When BaHfSe3 in R-3c is calculated with HSE06, the V/N is 28.1 Å³ per atom. When Sr2C3 in Pnnm is calculated with PBEsol+D3(BJ), the V/N is 19.0 Å³ per atom. When PtPdPb4 in P4/mmm, #123 is calculated with PBEsol, the V/N is 25.0 Å³ per atom. When Rb2PdOSe in Imm2, #44 is calculated with PET-OMat-S (machine-learned potential), the V/N is 25.1 Å³ per atom. When D022 VAl3 is calculated with r2SCAN+rVV10, the V/N is 14.4 Å³ per atom. We ran r2SCAN-L on rock-salt InP and found that its V/N is 20.9 Å³ per atom. Measurements on InP (F-43m) find a volume of 25.41 Å³/atom (diffraction). We ran HSE06 on hexagonal CdTe and found that its V/N is 35.3 Å³ per atom. When CdTe (F-43m) is measured, the volume is 34.01 Å³/atom (diffraction). When SrAl2C2 in P-3m1, #164 (biaxially strained by +2.4% in the (0001) plane) is calculated with WC, the V/N is 14.7 Å³ per atom. When half-Heusler HfIrAs in F-43m, #216 is calculated with PET-OMat-S (machine-learned potential), the V/N is 19.2 Å³ per atom. We ran PET-MAD-S 1.6 (machine-learned potential) on CaSc2In3 in P4/mmm, #123 and found that its V/N is 24.2 Å³ per atom. We ran r2SCAN on YScIn2N4 in P4/mmm, #123 (biaxially strained by +1.2% in the (001) plane) and found that its V/N is 13.1 Å³ per atom. We ran r2SCAN on D03 Fe3Al (biaxially strained by +2% in the (001) plane) and found that its V/N is 12.0 Å³ per atom. We ran non-SCC DFTB (tight binding) on alpha-quartz SiO2 (under 12 GPa pressure) and found that its V/N is 9.9 Å³ per atom. In the lab, SiO2 (P3121) at ambient pressure shows a volume of 12.58 Å³/atom (diffraction). We ran PBEsol+D3(BJ) on SrPbSO6 in P312, #149 and found that its V/N is 13.2 Å³ per atom. When NiCo2GeSi2 in P4mm is calculated with PBEsol, the V/N is 11.2 Å³ per atom. When MgLu3N in Pm-3m is calculated with TPSS, the V/N is 19.1 Å³ per atom. We ran r2SCAN on TiIrCoGe in I-4m2 (-1% uniaxial strain along [001]) and found that its V/N is 13.2 Å³ per atom. When Hf2ThO3I6 in Cm, #8 is calculated with LDA, the V/N is 24.1 Å³ per atom. We ran r2SCAN on InGa4Sb2P3 in Cm, #8 and found that its V/N is 24.5 Å³ per atom. We ran r2SCAN on CuAl3As2Se2 in P-4m2, #115 and found that its V/N is 22.2 Å³ per atom. When TaW2MoSi8 in Pmmm, #47 is calculated with r2SCAN, the V/N is 13.7 Å³ per atom. When BeTe in P42/mnm, #136 (under uniaxial strain of +2% in the [110] direction) is calculated with r2SCAN+D4, the V/N is 23.6 Å³ per atom. We ran MACE-MPA-0 (machine-learned potential) on Sn6Si3Ge in R3m, #160 (under uniaxial strain of -0.5% in the [11-20] direction) and found that its V/N is 29.0 Å³ per atom. When Mg2CdZnO4 in R-3m, #166 (under 10 GPa pressure) is calculated with PBEsol, the V/N is 9.8 Å³ per atom. We ran PBEsol on Ti4SiGe3 in Cm and found that its V/N is 15.3 Å³ per atom. We ran r2SCAN on AgCuGa2O4 in P-6m2, #187 (under 1.5 GPa pressure) and found that its V/N is 11.3 Å³ per atom. When CuSn4 in Ccce (+1% uniaxial strain along [010]) is calculated with PBEsol, the V/N is 23.5 Å³ per atom. We ran LDA on half-Heusler VCoSb (under 2.5 GPa pressure) and found that its V/N is 15.2 Å³ per atom. When Zn3Al5 in Cmmm, #65 is calculated with PBEsol, the V/N is 15.6 Å³ per atom. We ran r2SCAN on Rb4AuBr2Cl in P2/m, #10 and found that its V/N is 40.3 Å³ per atom. When Y2LuAlO in P4/mmm (at 10 GPa) is calculated with HSE06, the V/N is 18.7 Å³ per atom. When Ag3TaS3Te in R3m, #160 is calculated with PET-MAD-S 1.6 (machine-learned potential), the V/N is 29.3 Å³ per atom.